First-principles data

TaNbRe2 intermetallic [C2/m, No. 12] by PET-OMat-S (machine-learned potential) => lowest optical phonon at the zone centre (negative if imaginary) 76.06 cm⁻¹
vanadium niobium tantalum oxide (VNb2TaO8) [Cmmm, No. 65] by HSE06 hybrid DFT => net moment 0.32 μB per atom
LiFeC2O6 [R32, No. 155], [0001] axis strained uniaxially by -1.5% by PBE+U => net moment 0.50 μB per atom
Rh2O3(III)-type In2O3 by r²SCAN+D3(BJ)-ATM (remark: doubtful) => hole mass (harmonic mean over directions) 2.155 m_e
Mg2BiBr [R-3m] by DFT (PBE) => density 4.928 g/cm³, mean distance to the nearest neighbour 2.987 Å, lattice constant a 4.397 Å, lattice constant c 20.38 Å, mean distance from the Bi site to its 6 nearest neighbours 2.911 Å
AuBiS2 [P3m1] by DFT (PBEsol) => volume 26.0 Å³ per atom
CrSeO3F [P2_1/c, No. 14] by PBE+U => lattice constant a 4.988 Å, lattice constant b 5.313 Å, lattice constant c 12.38 Å, β of the conventional cell 106.5 °
SnSi2 [Imma] by DFT (PBEsol) => bulk modulus 70 GPa
η′-Cu6Sn5, +1.5% biaxial strain parallel to (001) by WC => calculated band gap 0.00 eV [lab value: unstrained Cu6Sn5 (C2/c): band gap = 0 eV (metallic, no gap)]
MnFeCo3Ni3 [P-4m2], -3% biaxial strain in the (001) plane by MEAM (force field) => energy relative to the unstrained cell 17.97 meV/atom, mean in-plane stress, positive in tension -8.907 GPa
indium gallium arsenide (In3GaAs4) [Pmmm, No. 47], under 3 GPa by DFT (PBEsol) => lattice constant a 3.820 Å, lattice constant b 4.055 Å, lattice constant c 10.80 Å, density 7.083 g/cm³, mean distance to the nearest neighbour 2.809 Å, mean distance from the As site to its first shell of neighbours 2.836 Å
matlockite-type BaFI [P4/nmm, No. 129], [110] axis strained uniaxially by -0.75% by DFT (PBEsol) => calculated smallest direct gap 3.718 eV
reidite (ZrSiO4) by HSE06 hybrid DFT => calculated band gap 6.09 eV [lab value: ZrSiO4 (amorphous): band gap = 6.0 eV]
anatase TiO2 [I4_1/amd, No. 141], [110] axis strained uniaxially by -1% by DFT (PBEsol) => lattice constant a 3.754 Å, lattice constant c 9.594 Å, density 3.923 g/cm³, mean distance to the nearest neighbour 1.922 Å, shortest distance from O to its first shell of neighbours 1.922 Å, longest distance from O to its first shell of neighbours 1.984 Å [lab value: unstrained TiO2 (anatase, I41/amd): a = 3.784, c = 9.515 Å, density = 3.89 g/cm³]
TaMoRu2Co2 intermetallic [Imm2, No. 44] by r2SCAN meta-GGA => net moment 0.63 μB per atom
manganese cadmium telluride (Mn5CdTe) [P4/mmm, No. 123] by MACE-MPA-0 (machine-learned potential) => shear modulus (Hill average) 21.09 GPa, Young's modulus (Hill average) 57.05 GPa, elastic constant C11 71.33 GPa, elastic constant C12 69.26 GPa, elastic constant C13 48.51 GPa, elastic constant C33 104.9 GPa
LiAgAuSn intermetallic [F-43m, No. 216] by optB88-vdW => density of states within about 0.2 eV of the Fermi level 0.230 states/eV per atom
PdIn3 [Pm-3m], on the lattice of PdCd3 by PET-OMat-S (machine-learned potential) => bulk modulus 110 GPa
CaPd5 intermetallic [P6/mmm, No. 191], under +1.5% shear between [11-20] and [0001] by PET-OMat-S (machine-learned potential) => energy relative to the unstrained cell 0.581 meV/atom, shear stress 0.681 GPa
indium gallium aluminum oxide (InGaAl2O6) [R3, No. 146], [11-20] axis strained uniaxially by -3% by MACE-MPA-0 (machine-learned potential) => volume 9.9 Å³ per atom
copper indium sulfide (CuInS2), two-dimensional crystal by PBEsol+D3(BJ) => electron affinity 4.20 eV
SiS2 [Pa-3, No. 205] by DFT (PBEsol) => calculated band gap 0.00 eV
PbSTe, sheet, on the lattice of SnSTe by r2SCAN meta-GGA => density of states within about 0.2 eV of the Fermi level 0.932 states/eV per atom
lead strontium hafnium oxide (PbSrHf2O6) [Pmm2, No. 25] by DFT (PBE) => bulk modulus 136 GPa